{"compound": "(100) monoclinic GaPb2Sn2 surface", "space_group": "P2/c", "system": "t_film = 6.1 Å", "method": "GGA-PBEsol", "mean nearest-neighbour (NN) spacing [angstrom]": 2.819, "z_max − z_min of the slab's atomic positions [angstrom]": 3.091, "shortest interatomic distance [angstrom]": 2.762}
{"compound": "monoclinic MoS5SeW2", "space_group": "Cm", "system": "2D slab, 1L nanosheet", "method": "SevenNet-0+D3(BJ) (machine-learned potential)", "cleavage energy Ecl [J/m²]": 0.5}
{"compound": "(110) cubic aluminium phosphide surface", "system": "t_film = 9.7 Å", "method": "HSE", "calculated Eg (direct) [eV]": 2.005, "observed": "bulk AlP (F-43m): smallest direct gap 3.62 eV (experimental value from Madelung's handbook)"}
{"compound": "(001) cubic manganese disulphide surface", "space_group": "Pa-3", "system": "t_film = 11.0 Å", "method": "GGA-PBE", "near-Fermi-level density of states (DOS, window half-width ≈ 0.2 eV) [states/eV per atom]": 0.529, "degree of spin polarisation around EF [%]": -93.75, "largest local spin magnetic moment μ_spin [Bohr magnetons]": 2.845}
{"compound": "cubic Mg3MnNi2", "space_group": "Fd-3m", "method": "GGA-PBEsol", "near-Fermi-level density of states (DOS, window half-width ≈ 0.4 eV) [states/eV per atom]": 0.572, "degree of spin polarisation around EF [%]": 7.18, "largest local spin magnetic moment μ_spin [Bohr magnetons]": 2.882}
{"compound": "monoclinic Cd4Se5Zn", "space_group": "Cm", "method": "PW91", "reciprocal of the direction-averaged inverse hole effective mass [m_0]": 0.165}
{"compound": "(111) cubic yttrium hexaboride surface", "space_group": "Pm-3m", "system": "t_film = 11.8 Å", "method": "r²SCAN", "remark": "doubtful: it includes the strain energy of another functional's geometry", "surface energy σ [J/m²]": 1.4}
{"compound": "monoclinic GePdRuSi", "space_group": "P21", "method": "r²SCAN", "heat of formation [eV/atom]": -0.4}
{"compound": "Pt7PdGeSi7", "space_group": "Pm", "system": "neutral Si vacancy (site 4 of 5), 32-atom cell, from the pure elements", "method": "SevenNet-l3i5 (machine-learned potential)", "formation enthalpy [eV]": 1.0}
{"compound": "MoCrSi2", "space_group": "P21", "system": "(001) surface, 4.7 Å film", "method": "r²SCAN", "surface energy σ [J/m²]": 2.2}
{"compound": "tantalum mononitride", "system": "thin (11-20)-oriented layer, ~10 Å thick, outermost Ta replaced by V", "method": "r²SCAN", "magnetization M [μB/atom]": 0.3}
{"compound": "rhombohedral Ge4Si3", "space_group": "R3m", "system": "neutral Ge vacancy (V(Ge)) (site 6 of 8), germanium-rich, 42 atoms/cell", "method": "GGA-PBEsol", "remark": "doubtful", "formation enthalpy [eV]": 2.3}